First-principles data

| crystal | symmetry | system | functional | remark | result | expt. |
|---|---|---|---|---|---|---|
| TiHfS4 | P-4m2, tetragonal | - | DFT (PBEsol) | - | a-axis lattice constant 4.252 Å; lattice parameter c 6.177 Å; ρ_calc 5.272 g/cm^3; mean nearest-neighbor separation 2.458 Å | - |
| HgCd5S3Se3 | Cm, monoclinic | under biaxial strain of +3% in the (001) plane, other dimensions fixed | DFT (PBEsol) | - | mean nearest-neighbor separation 2.606 Å; shortest bond length from Se to its first coordination sphere 2.661 Å; maximum first-shell Se–neighbour separation r_max 2.696 Å | - |
| Zn3AuMn4 | P4/mmm, tetragonal | under uniaxial strain of +1% in the [100] direction | MACE-MPA-0 (machine-learned potential) | - | total energy per atom referenced to zero strain -0.024 meV atom⁻¹; stress along the uniaxial loading direction (positive for tension) -0.055 GPa | - |
| MoLiCsSe4 | F-43m, cubic | - | DFT (PBEsol) | - | mean atomic volume 45.8 Å3/atom | - |
| CuCa2O2Br2 | - | free-standing 2D crystal, +2.4% equibiaxial in-plane strain | DFT (PBEsol) | without LO-TO splitting | highest-frequency Γ mode without LO–TO splitting 549 cm⁻¹ | - |
| Al3P2N | - | sheet | HSE06@PBE | - | calculated minimum vertical band gap 2.712 eV | - |
| GaInN2 | P3m1, trigonal | under biaxial strain of +2% in the (0001) plane, other dimensions fixed | DFT (PBE) | without LO-TO splitting | highest-frequency Γ mode without LO–TO splitting 591 cm⁻¹ | - |
| SnSb2S2Te2 | I-4m2, tetragonal | - | MACE-MPA-0 (machine-learned potential) | - | lowest optical phonon frequency at Γ (imaginary shown as negative) -208.4 cm⁻¹ | - |
| MgZn5Te6 | Pmm2 | - | PET-OMAD-S (machine-learned potential) | - | ΔE_f -0.47 eV per atom | - |
| C54 titanium disilicide | - | under uniaxial strain of -1% in the [010] direction | DFT (PBEsol) | - | mean atomic volume 13.7 Å3/atom | unstrained TiSi2 (Fddd): volume = 14.14 Å³/atom (diffraction) |
| MoSeTe | R3m, rhombohedral | - | GW (G0W0@PBE) | - | calculated bandgap energy 0.85 eV | - |
| Cr4ZnGeC2 | P-6m2 | - | DFT (PBE) | - | mean density of states in a window of roughly ±0.2 eV centred on E_F 0.818 states/eV per atom | - |